First-principles data

SrLaAuSTe2 (Cmcm) by r2SCAN meta-GGA → lattice parameter along the a axis 4.415 Å, lattice parameter b 14.66 Å, unit cell dimension c 10.92 Å, density 6.683 g/cm³, mean NN distance 2.807 Å, shortest Au–neighbor distance in the first coordination shell 2.643 Å
YNiB2 (Amm2), at 4 GPa by r2SCAN meta-GGA → lattice parameter along the a axis 3.773 Å, lattice parameter b 4.761 Å, unit cell dimension c 5.898 Å, density 5.305 g/cm³, mean NN distance 1.953 Å, shortest Y–neighbor distance in the first coordination shell 2.693 Å
monoclinic BiGaO3 (Cm, monoclinic) by HSE06 hybrid DFT → lattice parameter along the a axis 5.264 Å, lattice parameter b 5.232 Å, unit cell dimension c 4.793 Å, density 8.233 g/cm³, mean NN distance 1.948 Å, ∠(a, c) of the conventional cell 93.33 degrees
Ti4PdPt3Ge4 (P-43m) by HSE06 hybrid DFT → lattice parameter along the a axis 5.923 Å, density 9.382 g/cm³, mean NN distance 2.559 Å
AlB4N5 (R3m), at 10 GPa by r2SCAN meta-GGA → lattice parameter along the a axis 2.645 Å, unit cell dimension c 32.58 Å, density 3.540 g/cm³, mean NN distance 1.557 Å, shortest B–neighbor distance in the first coordination shell 1.516 Å, distance from boron to the furthest atom in its first coordination sphere 1.614 Å
CdGaAsS (R3m), -2% biaxial strain in the (0001) plane by r2SCAN meta-GGA → lattice parameter along the a axis 3.970 Å, unit cell dimension c 20.47 Å, density 5.157 g/cm³, mean NN distance 2.403 Å, shortest As–neighbor distance in the first coordination shell 2.428 Å, distance from arsenic to the furthest atom in its first coordination sphere 2.600 Å
trigonal Ga3Al3P2Sb4 (P3m1, trigonal) by r2SCAN meta-GGA → lattice parameter along the a axis 4.184 Å, unit cell dimension c 20.77 Å, density 4.426 g/cm³, mean NN distance 2.517 Å
orthorhombic GaAl2N3 (Immm, orthorhombic) by r2SCAN meta-GGA → lattice parameter along the a axis 2.900 Å, lattice parameter b 4.102 Å, unit cell dimension c 8.705 Å, density 5.315 g/cm³, mean NN distance 2.025 Å, shortest Al–neighbor distance in the first coordination shell 2.012 Å
NbNi2 (Immm) by r2SCAN meta-GGA → lattice parameter along the a axis 2.804 Å, lattice parameter b 3.489 Å, unit cell dimension c 7.878 Å, density 9.063 g/cm³, mean NN distance 2.571 Å, shortest Ni–neighbor distance in the first coordination shell 2.561 Å
InGaAl2N4 (R3m), -2.4% biaxial strain in the (0001) plane by r2SCAN meta-GGA → lattice parameter along the a axis 3.140 Å, unit cell dimension c 32.21 Å, density 5.335 g/cm³, mean NN distance 1.912 Å, shortest Ga–neighbor distance in the first coordination shell 1.909 Å, distance from gallium to the furthest atom in its first coordination sphere 1.941 Å
wurtzite GaAs (P63mc), -0.5% biaxial strain in the (11-20) plane by r2SCAN meta-GGA → lattice parameter along the a axis 3.981 Å, unit cell dimension c 6.556 Å, density 5.318 g/cm³, mean NN distance 2.443 Å, shortest As–neighbor distance in the first coordination shell 2.443 Å, distance from arsenic to the furthest atom in its first coordination sphere 2.453 Å [expt.: unstrained GaAs (F-43m): density 5.32 g/cm³ (semi-insulating); unstrained GaAs (P63mc): a = 3.989, c = 6.564 Å (powder)]
orthorhombic Sc2SSe2 (Immm, orthorhombic) by r2SCAN meta-GGA → lattice parameter along the a axis 3.738 Å, lattice parameter b 5.403 Å, unit cell dimension c 11.53 Å, density 3.994 g/cm³, mean NN distance 2.633 Å, shortest Sc–neighbor distance in the first coordination shell 2.603 Å
AuInTe2 (P1), +1.6% biaxial strain in the (001) plane by r2SCAN meta-GGA → lattice parameter along the a axis 4.773 Å, lattice parameter b 7.551 Å, unit cell dimension c 7.513 Å, density 7.086 g/cm³, mean NN distance 2.694 Å, shortest In–neighbor distance in the first coordination shell 2.827 Å
trigonal MgCd3SeTe3 (P3m1, trigonal), ε_[11-20] = +0.75%, uniaxial by HSE06 hybrid DFT → lattice parameter along the a axis 4.548 Å, unit cell dimension c 14.84 Å, density 5.116 g/cm³, mean NN distance 2.759 Å, shortest Cd–neighbor distance in the first coordination shell 2.665 Å, distance from cadmium to the furthest atom in its first coordination sphere 2.848 Å
cubic V6WGe (Pm-3, cubic) by r2SCAN meta-GGA → lattice parameter along the a axis 4.787 Å, density 8.511 g/cm³, mean NN distance 2.442 Å
trigonal Ru2Ni (P-3m1, trigonal) by r2SCAN meta-GGA → lattice parameter along the a axis 2.642 Å, unit cell dimension c 6.319 Å, density 11.34 g/cm³, mean NN distance 2.600 Å, shortest Ru–neighbor distance in the first coordination shell 2.598 Å, distance from ruthenium to the furthest atom in its first coordination sphere 2.642 Å
rhombohedral Cd3Zn4Se7 (R3, rhombohedral) by HSE06 hybrid DFT → lattice parameter along the a axis 11.01 Å, unit cell dimension c 10.21 Å, density 5.358 g/cm³, mean NN distance 2.508 Å
monoclinic NbOClBr2 (C2, monoclinic) by r2SCAN+D3(BJ) → lattice parameter along the a axis 13.01 Å, lattice parameter b 3.898 Å, unit cell dimension c 11.25 Å, density 3.997 g/cm³, mean NN distance 2.196 Å, ∠(a, c) of the conventional cell 117.6 degrees
tetragonal MgTa2O6 (P42/mnm, tetragonal), ε_[110] = -1.6%, uniaxial by HSE06 hybrid DFT → lattice parameter along the a axis 4.683 Å, unit cell dimension c 9.234 Å, density 7.908 g/cm³, mean NN distance 1.984 Å, shortest Mg–neighbor distance in the first coordination shell 2.036 Å, distance from magnesium to the furthest atom in its first coordination sphere 2.120 Å [expt.: unstrained MgTa2O6 (trirutile, P42/mnm): a = 4.713, c = 9.187 Å]
orthorhombic SiC (Cmmm, orthorhombic) by r2SCAN+D3(BJ) → lattice parameter along the a axis 3.792 Å, lattice parameter b 9.625 Å, unit cell dimension c 3.141 Å, density 2.323 g/cm³, mean NN distance 1.620 Å, shortest C–neighbor distance in the first coordination shell 1.369 Å [expt.: SiC (carborundum): density 3.17 g/cm³]
monoclinic ScIn2GaN4 (C2/m, monoclinic), +1.5% (010) biaxial strain by r2SCAN meta-GGA → lattice parameter along the a axis 10.73 Å, lattice parameter b 3.171 Å, unit cell dimension c 5.627 Å, density 7.043 g/cm³, mean NN distance 2.220 Å, shortest Ga–neighbor distance in the first coordination shell 2.170 Å
rhombohedral ordered Mg0.6Zn0.4O (R-3m, rhombohedral), -0.8% (0001) biaxial strain by r2SCAN meta-GGA → lattice parameter along the a axis 2.970 Å, unit cell dimension c 36.69 Å, density 5.043 g/cm³, mean NN distance 2.095 Å, shortest O–neighbor distance in the first coordination shell 2.084 Å, distance from oxygen to the furthest atom in its first coordination sphere 2.132 Å
triclinic ZnScGaSe3Te (P1, triclinic) by r2SCAN meta-GGA → lattice parameter along the a axis 5.908 Å, lattice parameter b 6.045 Å, unit cell dimension c 6.886 Å, density 4.577 g/cm³, mean NN distance 2.479 Å, average distance from Se to its 3 nearest neighbors 2.493 Å
K2MgGeSe4 (I-42m), +1.2% biaxial strain in the (110) plane by r2SCAN meta-GGA → lattice parameter along the a axis 8.085 Å, unit cell dimension c 6.756 Å, density 3.693 g/cm³, mean NN distance 2.663 Å, shortest Mg–neighbor distance in the first coordination shell 2.626 Å, distance from magnesium to the furthest atom in its first coordination sphere 2.627 Å